Calculated properties

ZrCuSiAs-type LaZnAsO (P4/nmm, No. 129)
functional: hybrid DFT (HSE06)
theoretical energy gap: 1.4 eV
observed: band gap = 1.5 eV (tetragonal ZrCuSiAs-type, quoted from earlier work)

KBiO3(0001) slab (P-31c, No. 163)
functional: DFT (r2SCAN)
VBM depth below vacuum: 4.7 eV

Ta8InTe (P4/nmm)
functional: r²SCAN+rVV10
net spin moment: 0.0 μB/atom

WRe2Rh3 (P2/c, No. 13)
functional: DFT (r2SCAN)
degree of current spin polarization (negative when minority-spin dominated): 0.00 %
lowest plasma frequency ω_p along any direction: 4.74 eV
maximum plasma frequency over all directions: 5.83 eV
resistivity–MFP product: 10.2 10⁻¹⁶ Ω m²
resistivity × electron MFP, best axis: 8.8 10⁻¹⁶ Ω m²
(ρλ)_max (worst axis): 13.5 10⁻¹⁶ Ω m²